Simulation summary

As measured, undoped HgS (cinnabar (alpha), P3121) has a band gap of 2.1 eV (direct). At the r2SCAN+rVV10 level, a Nb dopant on a Hg site (NbHg) in cinnabar (HgS) (P3_221, no. 154) (site fraction 1/12) shows a computed largest spacing between adjacent energy levels near the Fermi level of 0.651 eV and a computed gap between the highest occupied and lowest unoccupied levels of 0.000 eV.
According to r2SCAN, a neutral Ba monovacancy (VBa) in BaLaNO (Pmc2_1, no. 26) (supercell size: 32 atoms) (remark: doubtful: it relaxed to a cell whose proportions differ from the given one's by over 8%) has a computed largest spacing between adjacent energy levels near the Fermi level of 1.294 eV and a computed gap between the highest occupied and lowest unoccupied levels of 0.221 eV.
At the HSE06 level, a neutral In vacancy (site 2 of 5) in In5AlAs3Sb3 (Pm) (24-atom cell) shows a computed largest spacing between adjacent energy levels near the Fermi level of 0.281 eV and a computed gap between the highest occupied and lowest unoccupied levels of 0.000 eV.
According to HSE06, Al7P4As3 (Cm, no. 8) has a computed largest spacing between adjacent energy levels near the Fermi level of 2.082 eV and a computed gap between the highest occupied and lowest unoccupied levels of 2.082 eV.
At the HISS level, an O dopant on a S site (OS) (site 2 of 3) in LaS2 (Pnma, no. 62) (site fraction 1/32) shows a computed largest spacing between adjacent energy levels near the Fermi level of 1.619 eV and a computed gap between the highest occupied and lowest unoccupied levels of 1.619 eV.
According to HSE06, Mg2CdHg4Te7 (Cm, no. 8) has a computed largest spacing between adjacent energy levels near the Fermi level of 0.581 eV and a computed gap between the highest occupied and lowest unoccupied levels of 0.581 eV.
According to HSE06, a Pb dopant on an Al site (PbAl) (site 3 of 3) in ZnAl6SnN8 (P-42m, no. 111) (site fraction 1/12) (remark: doubtful: the k-mesh, or the interpolation on it, may be too coarse) has a computed largest spacing between adjacent energy levels near the Fermi level of 1.592 eV, a total magnetic moment per cell of 0.500 μB and a maximum atom-resolved spin moment of 0.084 μB.
In experiments on In0.75Ga0.25P (P63mc), the band gap is 1.6 eV (nanostructure, 10 K, photoluminescence assigned to band-to-band emission). According to HSE06, Fe substituting for Ga in In3GaP4 (Pm) (1 in 4) has a computed largest spacing between adjacent energy levels near the Fermi level of 1.076 eV, a computed gap between the highest occupied and lowest unoccupied levels of 1.076 eV, a total magnetic moment per cell of 5 μB and a maximum atom-resolved spin moment of 3.830 μB.
As measured, undoped Cu2CdSiS4 (orthorhombic, Pmn21) has a band gap of 2.45 eV. At the SOGGA11 level, a Rh dopant on a Cu site (RhCu) in wurtz-stannite Cu2CdSiS4 (site fraction 1/8) (remark: doubtful) shows a computed largest spacing between adjacent energy levels near the Fermi level of 0.296 eV.
Experimentally, undoped Sr3Ti2O7 (I4/mmm) has an optical gap of 3.22 eV (taken as an indirect gap, at an unstated temperature, by photocurrent spectroscopy). According to HSE06, Pb substituting for Ti in Ruddlesden–Popper Sr3Ti2O7 (I4/mmm) (1 in 4) has a computed largest spacing between adjacent energy levels near the Fermi level of 3.612 eV and a computed gap between the highest occupied and lowest unoccupied levels of 3.612 eV.
At the PBE0 level, GaAlAsSb (P3m1) (remark: doubtful) shows a computed largest spacing between adjacent energy levels near the Fermi level of 1.174 eV.
According to HSE06+D3(BJ), LiYB4H16 (P-42m) has a computed largest spacing between adjacent energy levels near the Fermi level of 6.930 eV and a computed gap between the highest occupied and lowest unoccupied levels of 6.930 eV.